First-principles data

crystal, space group, case, method, remark, result, experimental value
AlB6N7, #5, "B-site In (site 3 of 3), 1 in 24", hybrid DFT (HSE06), -, calculated largest energy gap near the Fermi level 5.104 eV; calculated electronic gap between occupied and empty levels 5.104 eV, -
PtSnS, Pca21, -, DD-RSH-CAM, -, calculated largest energy gap near the Fermi level 0.798 eV; calculated electronic gap between occupied and empty levels 0.798 eV, -
HgZn3S3Te, P3m1, "P substituting for Te, 1 in 4", hybrid DFT (HSE06), doubtful, calculated largest energy gap near the Fermi level 0.695 eV; net μ_spin per cell 0.000 Bohr magnetons; maximum local spin moment 0.000 Bohr magnetons, -
YVO4, I41/amd, "Ba substituting for Y, 1 in 6", DFT (r2SCAN), "doubtful: the moment doesn't fit the electron count, so bands are partly filled on this k-mesh", calculated largest energy gap near the Fermi level 3.102 eV; calculated electronic gap between occupied and empty levels 0.000 eV, undoped YVO4 (I41/amd): band gap = 3.8 eV
In4P3Sb, #25, "neutral In-on-Sb antisite, 32-atom cell", hybrid DFT (HSE06), -, calculated largest energy gap near the Fermi level 0.341 eV; calculated electronic gap between occupied and empty levels 0.341 eV, -
HgAt2, #137, "Hg-site Cu, 1 in 8", HSE06+D3(BJ), -, calculated largest energy gap near the Fermi level 1.056 eV; calculated electronic gap between occupied and empty levels 0.000 eV, -
Ruddlesden-Popper Ba2SnO4, I4/mmm, "Au substituting for Sn, 1 in 5", hybrid DFT (HSE06), doubtful, calculated largest energy gap near the Fermi level 1.444 eV, -
Na2H4BO4Cl, #129, "Cl-site Se, 1 in 4", DFT (PBEsol), -, calculated largest energy gap near the Fermi level 4.184 eV; calculated electronic gap between occupied and empty levels 0.000 eV, -
orthorhombic mercury monoxide, -, "Hg-site Bi, 6.25% Bi", HSE06+D3(BJ), -, calculated largest energy gap near the Fermi level 1.111 eV; calculated electronic gap between occupied and empty levels 0.000 eV, "undoped HgO (montroydite, Pnma): band gap = 1.9 eV"
YTl2InBr6, #146, -, DD-r²SCANH, -, calculated largest energy gap near the Fermi level 4.822 eV; calculated electronic gap between occupied and empty levels 4.822 eV, -
dilithium metasilicate (Li2SiO3), #36, "Si-site Ge, 1 in 6", hybrid DFT (HSE06), -, calculated largest energy gap near the Fermi level 6.710 eV; calculated electronic gap between occupied and empty levels 6.710 eV, -
Ba2TiS3Se, #71, -, hybrid DFT (HSE06), -, calculated largest energy gap near the Fermi level 0.458 eV; calculated electronic gap between occupied and empty levels 0.458 eV, -
cadmium(II) selenide (CdSe), #160, "neutral Cd vacancy (site 1 of 3), 42-atom cell", DFT (PBEsol), -, calculated largest energy gap near the Fermi level 0.644 eV; calculated electronic gap between occupied and empty levels 0.000 eV, CdSe (P63mc): band gap = 1.75 eV (n-type)
magnesium aluminium oxide spinel, -, "Al-site Ge, 1 in 16", hybrid DFT (HSE06), -, calculated largest energy gap near the Fermi level 4.247 eV; calculated electronic gap between occupied and empty levels 1.184 eV; net μ_spin per cell 1 Bohr magnetons; maximum local spin moment 0.297 Bohr magnetons, -
β-Al2TiO5, Cmcm, "Cr substituting for Al, 12.5% Cr", DFT (r2SCAN), -, calculated largest energy gap near the Fermi level 1.935 eV; calculated electronic gap between occupied and empty levels 1.935 eV, -
MgCdHg2Te4, #121, -, B1WC, -, calculated largest energy gap near the Fermi level 1.024 eV; calculated electronic gap between occupied and empty levels 1.024 eV, -
scheelite lutetium vanadate, -, -, BEEF-vdW, -, calculated largest energy gap near the Fermi level 2.588 eV; calculated electronic gap between occupied and empty levels 2.588 eV, LuVO4 (I41/amd): band gap = 3.76 eV (optical absorption)
Mg3Cd2Zn3O8, P3m1, "neutral Zn-on-Mg antisite (site 3 of 3), 48-atom cell", hybrid DFT (HSE06), -, calculated largest energy gap near the Fermi level 2.131 eV; calculated electronic gap between occupied and empty levels 2.131 eV, -
Hf2SnGeO8, #47, "neutral Ge vacancy, 48-atom cell", DD-r²SCANH, -, calculated largest energy gap near the Fermi level 3.520 eV; calculated electronic gap between occupied and empty levels 3.520 eV; net μ_spin per cell 4 Bohr magnetons; maximum local spin moment 0.812 Bohr magnetons, -
orthorhombic zinc silicon nitride, -, "N-site Ge (site 2 of 2), 1 in 16", RS-DDH, doubtful, calculated largest energy gap near the Fermi level 1.472 eV, -
karrooite (magnesium dititanate), -, -, GFN1-xTB (tight binding), -, calculated largest energy gap near the Fermi level 1.813 eV; calculated electronic gap between occupied and empty levels 1.813 eV, band gap = 3.6 eV (298 K)
Mg2Cd3Se2Te3, #119, "Mg-site Be, 1 in 6", DD-PBE0, -, calculated largest energy gap near the Fermi level 2.048 eV; calculated electronic gap between occupied and empty levels 2.048 eV, -
rubidium indium molybdate (RbInMo2O8), #164, -, DD-PBE0, -, calculated largest energy gap near the Fermi level 7.406 eV; calculated electronic gap between occupied and empty levels 7.406 eV, -
MgZn3Si2O8, #44, "neutral O vacancy (next to 1 Mg, 2 Si and 1 Zn), 28-atom cell", DD-r²SCANH, -, calculated largest energy gap near the Fermi level 4.158 eV; calculated electronic gap between occupied and empty levels 4.158 eV, -
W2S3Te, -, atomically thin sheet, HISS, "doubtful: the k-mesh, or the interpolation on it, may be too coarse", calculated largest energy gap near the Fermi level 2.229 eV; calculated electronic gap between occupied and empty levels 2.229 eV, -
MgZn3O4, Cmmm, "Cd substituting for Zn (site 2 of 2), 1 in 12", hybrid DFT (HSE06), -, calculated largest energy gap near the Fermi level 2.839 eV; calculated electronic gap between occupied and empty levels 2.839 eV, "MgZn3O4 (alloy, P63mc): band gap = 3.83 eV (film, optical absorption)"
Ge9Si5, #8, "neutral Si-on-Ge antisite (site 8 of 9), 42-atom cell", DD-RSH-CAM, -, calculated largest energy gap near the Fermi level 0.921 eV; calculated electronic gap between occupied and empty levels 0.921 eV, -
CdInAlSe4, #82, -, DFT (PBEsol), -, calculated largest energy gap near the Fermi level 1.337 eV; calculated electronic gap between occupied and empty levels 1.337 eV, -
InAlP2, #25, "neutral In vacancy (site 3 of 3), 24-atom cell", hybrid DFT (HSE06), doubtful, calculated largest energy gap near the Fermi level 1.399 eV; net μ_spin per cell 1 Bohr magnetons; maximum local spin moment 0.110 Bohr magnetons, "Al0.5In0.5P (alloy, F-43m): smallest direct gap = 2.69 eV (film, 5 K)"
gallium monosulfide (GaS), #166, "Ga-site Zr, 1 in 14", r²SCANh, -, calculated largest energy gap near the Fermi level 1.123 eV; calculated electronic gap between occupied and empty levels 0.000 eV; net μ_spin per cell 1 Bohr magnetons; maximum local spin moment 0.468 Bohr magnetons, "GaS (3-layer polytype, R-3m): band gap = 2.55 eV (film, room-temperature photoluminescence)"
RbMgSbBr6, #149, -, DD-r²SCANH, -, calculated largest energy gap near the Fermi level 4.938 eV; calculated electronic gap between occupied and empty levels 4.938 eV, -
magnesium boronitride (Mg3BN3), #123, "B-site Hg, 1 in 8", OFR2, doubtful, calculated largest energy gap near the Fermi level 1.143 eV, -